crystal & space group & theory & remark & average volume per atom [Å³ per atom] & expt. \\
\hline
LaRh6In5 & Cmmm, no. 65 & MACE-MPA-0 (machine-learned potential) & - & 17.9 & - \\
CrIr2Pd & R-3m, no. 166 & r2SCAN meta-GGA & - & 13.7 & - \\
Cu2CdGeSe2Te2 & P1, no. 1 & PET-MAD-S 1.6 (machine-learned potential) & - & 25.8 & - \\
HfZr2 & P6/mmm, no. 191 & PET-OMAD-S (machine-learned potential) & - & 21.9 & - \\
PtNb2S4Se2 & C2/m, no. 12 & HSE06+D3(BJ) & - & 18.7 & - \\
Pd7PtSn & Fmm2, no. 42 & optPBE-vdW & - & 16.0 & - \\
CaCdPb & P-62m, no. 189 & DFT (PBEsol) & - & 26.8 & - \\
alpha-BaCu2Se2 & - & DFT (PBEsol) & - & 20.8 & volume 21.75 Å³/atom (diffraction) \\
BaBi5 & Immm, no. 71 & DFT (PBEsol) & doubtful: it relaxed to a cell whose proportions differ from the given one's by over 8% & 33.3 & - \\
Fe2Pt2Ni3 & C2/m, no. 12 & EAM (force field) & - & 11.7 & - \\
Hf3Ru4Al & Pmmm & MACE-MPA-0 (machine-learned potential) & - & 16.1 & - \\
Ca4Pt2Pd & R-3m, no. 166 & DFT (PBEsol) & - & 23.2 & - \\